According to r²SCAN+rVV10, orthorhombic ordered W0.25Mo0.75O2 [Pmm2] has a mean electron effective mass of 0.63 electron masses.
At the r²SCAN level, orthorhombic barium lead zirconium oxide (BaPbZr2O6) [Cmmm] (remark: doubtful: it includes the strain energy of another functional's geometry) shows an energy relative to the Amm2 structure of 16.34 meV/atom.
According to GGA-PBEsol, cubic nickel nitride (Ni3N4) [Fd-3m] (lattice fixed to that of Ni3O4) has a density of states within about 0.4 eV of the Fermi level of 0.584 states/eV per atom, a shear modulus (Hill average) of 78.90 GPa, a Young's modulus (Hill average) of 211.1 GPa, an elastic constant C11 of 302.0 GPa, an elastic constant C12 of 173.9 GPa and an elastic constant C44 of 90.70 GPa.
According to rigid-ion Morse (force field), GeSiO4 [Cmmm] (+1.2% uniaxial strain along [001]) has a volume of 9 Å³ per atom.
At the DFT-LDA level, orthorhombic CuNiBC [Amm2] shows a formation energy of 0.3 eV per atom.
At the GGA-PBE level, hexagonal AsTe [P6_3/mmc] (input structure: wurtzite (B4)) (remark: doubtful) shows a density of states within about 0.2 eV of the Fermi level of 0.610 states/eV per atom.
At the GGA-PBE level, tetragonal intermetallic Ti2CoCu [P4/mmm] (remark: doubtful: it includes the strain energy of another functional's geometry) shows a formation energy of -0.2 eV per atom.
According to GGA-PBEsol, CaGa2SnO6 [R-3] (at 3 GPa) has a volume of 13 Å³ per atom.
According to PBE+U, NiCo2O4 [Imma] has a largest spin moment on one atom of 2.550 μB.
According to r²SCAN+D3(BJ), LaNaTi2O6 [P4/mmm] (remark: doubtful) has a hole mass (harmonic mean over directions) of 1.225 m_e.
At the PET-OMat-S (machine-learned potential) level, rhombohedral Li4NCl [R-3m] shows a bulk modulus of 40 GPa.
At the PBE0 level, chalcopyrite GaCuTe2 [I-42d] (under biaxial strain of -0.8% in the (001) plane) shows a computed smallest direct gap of 1.758 eV. Experiment gives unstrained GaCuTe2 (chalcopyrite, I-42d) a band gap of 1.23 eV.
At the PET-OMAD-S (machine-learned potential) level, tetragonal Hf2Si2PI [P4mm] shows a bulk modulus of 59 GPa.
At the HSE level, orthorhombic GeSe [Pnma] (lattice fixed to that of GeS) shows a computed band gap of 0.8 eV. Experiment gives unstrained GeSe (orthorhombic, Pnma) a band gap of 1.16 eV.
At the DFT-LDA level, a two-dimensional crystal of vanadium sulfide (VS2) (remark: doubtful) shows a density of states within about 0.2 eV of the Fermi level of 0.792 states/eV per atom and a largest spin moment on one atom of 0.000 μB.
According to GGA-PBE, TiCo2Al [P4/mmm] has a volume of 13 Å³ per atom.
At the PET-MAD-S 1.6 (machine-learned potential) level, L12 AuCu3 [Pm-3m] shows a volume of 13 Å³ per atom. In the lab, AuCu3 (Pm-3m) shows a volume of 13.08 Å³/atom (diffraction).
At the HSE06@PBE level, monoclinic cesium mercury chloride (Cs2HgCl4) [P2_1] shows a computed smallest direct gap of 4.347 eV.
At the MACE-MPA-0 (machine-learned potential) level, orthorhombic gold silver indium antimonide (AuAg8In2Sb) [Amm2] (under biaxial strain of +1.6% in the (001) plane) shows an energy relative to the unstrained cell of 2.522 meV/atom and a mean in-plane stress, positive in tension of 1.297 GPa.
At the GGA-PBEsol level, cubic barium zirconium tin oxide (Ba2ZrSnO6) [Fm-3m] (remark: without LO-TO splitting) shows a highest zone-center phonon frequency of 771 cm⁻¹.
According to GGA-PBE, NaNbO3 [R3c] has an elastic constant C44 of 33.16 GPa, a Poisson's ratio (Hill average) of 0.314, a longitudinal speed of sound in a polycrystal of 6.032 km/s, a transverse speed of sound in a polycrystal of 3.144 km/s and an elastic Debye temperature of 453.3 K.
At the GGA-PBEsol level, Ca3In2As4 [Pnnm] (+3% biaxial strain in the (010) plane) shows a longest distance from As to its first shell of neighbours of 3.534 Å and a strain normal to the (010) plane of -1.862 %.
At the GLLB-SC level, defect chalcopyrite HgGa2Se4 [I-4] shows a mean electron effective mass of 0.14 electron masses.
According to HSE, cubic ZnTe (under biaxial strain of +1.5% in the (001) plane) has a computed band gap of 1.8 eV. In experiments on unstrained ZnTe (sphalerite, F-43m), the band gap is 2.25 eV (at Γ).
At the HSE level, a two-dimensional crystal of ordered Hf0.5Zr0.5SeTe0.75S0.25 (uniaxial strain of +2% parallel to the shortest primitive vector) (remark: doubtful: the step to a band edge, which was taken from another method's bands, may not hold here) shows an ionization potential of 5.2 eV.
At the GGA-PBE level, tetragonal Fe2BaAs2 [I4/mmm] (-2.25% equibiaxial strain in (110), other strain components zero) (remark: doubtful) shows a mean distance to the nearest neighbour of 2.508 Å, a shortest distance from As to its first shell of neighbours of 2.303 Å and a longest distance from As to its first shell of neighbours of 2.303 Å.
According to DFT-LDA, orthorhombic zirconium tungsten carbide (ZrWC) [Fmmm] has a density of states within about 0.4 eV of the Fermi level of 0.523 states/eV per atom.
According to GGA-PBEsol, YAlO3 [Pnma] has a lattice constant a of 5.328 Å, a lattice constant b of 7.364 Å, a lattice constant c of 5.163 Å, a density of 5.374 g/cm³, a mean distance to the nearest neighbour of 1.970 Å and a shortest distance from Y to its first shell of neighbours of 2.240 Å. When it is measured, a = 5.33, b = 7.37, c = 5.18 Å (on the paper's own axes) and the density is 5.35 g/cm³ (orthorhombic, single crystal, undoped).
According to PET-OMat-S (machine-learned potential), tetragonal thorium indium telluride (ThInTe) [P4/nmm] has an elastic constant C44 of 31.89 GPa, a Poisson's ratio (Hill average) of 0.302, a longitudinal speed of sound in a polycrystal of 3.447 km/s, a transverse speed of sound in a polycrystal of 1.837 km/s and an elastic Debye temperature of 196.4 K.
According to PBE+U, orthorhombic strontium indium manganese oxide (Sr2InMnO5) [Ima2] has a volume of 14 Å³ per atom.
According to MACE-MPA-0 (machine-learned potential), orthorhombic ordered Al0.75In0.25P [Amm2] (ordered variant in Imm2) has a formation energy of -0.5 eV per atom.
According to GGA-PBE, tetragonal silver gold rhenium oxide (AgAuRe2O8) [I-4] has a mean electron effective mass of 0.85 electron masses.